According to GGA-PBEsol, WNbGe2Si2 (C2/m) (+1.6% (001) biaxial strain) has a cell volume per atom of 15.0 Å^3/atom.

According to SevenNet-0 (machine-learned potential), Co3Cr (I4/mmm) (-1% (001) biaxial strain) has a cell volume per atom of 10.7 Å^3/atom.

At the GGA-PBEsol level, coesite (SiO2) (C2/c) shows a cell volume per atom of 11.6 Å^3/atom. As measured, SiO2 (C2/c) has a volume of 11.38 Å³/atom (diffraction).

According to HSE06+D3, CClN (Pmmn) (at 4.5 GPa) has a cell volume per atom of 16.0 Å^3/atom. In the lab, CClN (Pmmn) at ambient pressure shows a volume of 21.63 Å³/atom (diffraction).

At the PET-OMAD-S (machine-learned potential) level, ZnIr4Ca2Si3 (P-4m2) shows a cell volume per atom of 16.7 Å^3/atom.

At the r2SCAN+SOC level, InCuPtSc (F-43m) shows a cell volume per atom of 16.9 Å^3/atom.

At the r2SCAN meta-GGA level, SrCuSeF (P4/nmm) (-1.5% biaxial strain in the (001) plane) shows a cell volume per atom of 17.9 Å^3/atom. Experimentally, unstrained SrCuSeF (P4/nmm) has a volume of 18.25 Å³/atom (diffraction).

According to r2SCAN+D3(BJ), C20H46N2O2Zn2 (P-1) (remark: doubtful: the cell isn't fully relaxed) has a cell volume per atom of 8.1 Å^3/atom. When it is measured, the volume is 8.55 Å³/atom (100 K, diffraction).

At the TM level, Rh2V (I4/mmm) shows a cell volume per atom of 13.6 Å^3/atom.

At the PET-MAD-S 1.6 (machine-learned potential) level, Zn2SiO4 (I-42d) (ε_[001] = -1%, uniaxial) shows a cell volume per atom of 11.3 Å^3/atom. In the lab, unstrained Zn2SiO4 (R-3) shows a volume of 12.42 Å³/atom (diffraction).

At the PET-OMat-S (machine-learned potential) level, Sr3AsClBr2 (P4/mmm) shows a cell volume per atom of 34.7 Å^3/atom.

At the GFN1-xTB (tight binding) level, WSi4C5 (R3m) shows a cell volume per atom of 11.8 Å^3/atom.

According to MS-B86bl, Pt7Ta (Fm-3m) has a cell volume per atom of 15.2 Å^3/atom.

According to r2SCAN meta-GGA, Zr5Sc (Cm) (at 1 GPa) has a cell volume per atom of 23.3 Å^3/atom.

According to GGA-PBEsol, ordered Sr0.5Ca0.5CuAs (P-3m1) (ε_[0001] = -1.5%, uniaxial) has a cell volume per atom of 20.2 Å^3/atom.

At the r2SCAN meta-GGA level, Ca2PbNP (P4/mmm) shows a cell volume per atom of 21.8 Å^3/atom.

According to r2SCAN meta-GGA, TaV15 (Cmmm) has a cell volume per atom of 13.6 Å^3/atom.

At the WC level, Pb6S2SeTe3 (C2/m) (+1.5% (001) biaxial strain) shows a cell volume per atom of 30.1 Å^3/atom.

According to GGA-PBEsol, CsI3 (R-3m) has a cell volume per atom of 71.7 Å^3/atom. As measured, CsI3 (Pnma) has a volume of 47.45 Å³/atom (diffraction).

At the r2SCAN meta-GGA level, MgHg2STe2 (Cm) (at 1.5 GPa) shows a cell volume per atom of 30.3 Å^3/atom.

According to HSE06+D3, C6H10Cl4N4Pt (P-1) (at 1.5 GPa) has a cell volume per atom of 11.6 Å^3/atom. When C6H10Cl4N4Pt (P-1) at ambient pressure is measured, the volume is 12.15 Å³/atom (293 K, diffraction).

According to PET-MAD-S 1.6+D3(BJ) (machine-learned potential), PoBiBr (P3m1) (ε_[11-20] = +2%, uniaxial) has a cell volume per atom of 35.4 Å^3/atom.

According to GGA-PBEsol, zincblende BeS (+1.5% (111) biaxial strain) has a cell volume per atom of 14.5 Å^3/atom.

According to r2SCAN+D3(BJ), Pt4TiS4Se6 (P3m1) has a cell volume per atom of 20.4 Å^3/atom.

At the GGA-PBEsol level, ordered Ta8Al0.5Ga0.5 (C2/m) (at 7.5 GPa) shows a cell volume per atom of 16.8 Å^3/atom.

At the GGA-PBEsol level, WRbCsO4 (I-4) shows a cell volume per atom of 30.4 Å^3/atom.

At the r2SCAN meta-GGA level, Ti3Sc2N4 (P-3m1) shows a cell volume per atom of 11.3 Å^3/atom.

According to r2SCAN meta-GGA, WLi8Se3O16 (P2) has a cell volume per atom of 9.9 Å^3/atom.

At the DFT-LDA level, GaAlNSb (P3m1) shows a cell volume per atom of 18.2 Å^3/atom.

At the r2SCAN+rVV10 level, ordered Ga0.8Al0.2P0.4As0.6 (Imm2) (+2.4% (010) biaxial strain) shows a cell volume per atom of 22.4 Å^3/atom.

According to GGA-PBEsol, Y3RuSn3Ge2 (P-62m) (+0.75% uniaxial strain along [1-100]) has a cell volume per atom of 21.7 Å^3/atom.

According to DFT-LDA, FeScC2 (Amm2) has a cell volume per atom of 9.9 Å^3/atom.